Computed values

| compound | space group | system | method | remark | result | experiment |
|---|---|---|---|---|---|---|
| Ca2CuO3 | Immm, No. 71 | - | r²SCAN+D3, Reuss's bound, as under hydrostatic pressure | - | bulk modulus 124 GPa | - |
| MgIn2S4 | Imma, No. 74 | - | PBE | - | formation energy -0.82 eV per atom | - |
| Heusler Mn2VGa | Fm-3m | - | r²SCANh | - | lattice constant a 6.163 Å | a = 6.095 Å (diffraction) |
| AsSeI | P21/c | on the r2SCAN+rVV10 structure | DD-RSH-CAM with spin-orbit coupling | - | theoretical band gap 2.15 eV | - |
| CaTe2O5 | P2_1/c, No. 14 | - | r²SCAN+rVV10 | - | cohesive energy 4.49 eV per atom | - |
| rock-salt CrN | Fm-3m, No. 225 | - | PET-OMat, harmonic, on a structure that the potential relaxed and DFT didn't | - | TO phonon at Γ 190 cm⁻¹ | - |
| BaMnO3 | P63mc | - | BLYP | - | static dielectric constant 24.9 | - |
| Heusler Rh2MnGe | Fm-3m | - | PBEsol | in its own antiferromagnetic order | magnetic moment 0.00 μB per atom | saturation moment per atom = 1.16 μB (L2_1 Heusler) |
| arcanite (K2SO4) | - | - | AM05 | - | lattice constant a 7.545 Å; lattice constant b 5.832 Å; lattice constant c 10.199 Å | a = 7.478, b = 5.77, c = 10.071 Å (296 K, diffraction, on the paper's own axes) |
| FeGa3 | P42/mnm | - | HSE06 | - | volume 15.5 Å³ per atom | volume = 16.12 Å³/atom (diffraction) |
| NaCl-type RbI | - | - | PBE | - | TO phonon at Γ 64.8 cm⁻¹ | zone-centre TO phonon = 75 cm⁻¹ (infrared reflectivity oscillator fit) |
| matlockite-type PbBrF | - | - | HSEsol | - | theoretical least direct gap 3.37 eV | - |
| C-type Lu2O3 | - | - | r²SCANh | - | theoretical band gap 5.05 eV | band gap = 5.8 eV (cubic) |
| spinel HgCr2Se4 | - | - | MS2 | - | volume 22.4 Å³ per atom | - |
| fluorite-type AuIn2 | - | - | r²SCAN+D3 | - | elastic constant C33 101 GPa; elastic constant C44 26.3 GPa; elastic constant C66 26.3 GPa | - |
| TiAl3-type TaPd3 | - | - | OFR2 | - | lattice constant a 3.880 Å; lattice constant c 7.959 Å | a = 3.89 Å (TiAl3 type (DO22)) |
| pyrochlore Yb2Ti2O7 | - | - | rev-vdW-DF2 | - | lattice constant a 10.059 Å | a = 10.007 Å (cubic pyrochlore, 100 K, neutron powder diffraction) |
| K3SmGa3B12S12I | P6_322, No. 182 | - | r²SCAN0 | - | formation energy -0.99 eV per atom | - |
| ZB InAs | - | - | vdW-DF2 | - | bulk modulus 37 GPa | bulk modulus = 58 GPa (300 K) |
| Ca3Ga3TaSi2O14 | P321 | - | HSE06, corrected for spin-orbit coupling | - | formation energy -2.77 eV per atom | - |
| trigonal LiNbO3 | - | - | PBEsol | - | formation energy -2.63 eV per atom | formation enthalpy = -1365.2 kJ/mol, or -2.8299 eV/atom (hexagonal, 298 K) |
| NaCeP2Se6 | P2_1/c, No. 14 | - | PBE0 | - | volume 26.5 Å³ per atom | volume = 25.52 Å³/atom (293 K, diffraction) |
| B1 HfC | - | single point on the r2SCAN geometry | RPA | - | formation energy -1.04 eV per atom | formation enthalpy = -230.1 kJ/mol (298 K) |
| BaDy2CuO5 | Pnma | - | BLYP | - | static dielectric constant 24.5 | static permittivity = 14.9 (ceramic, at 10.56 GHz) |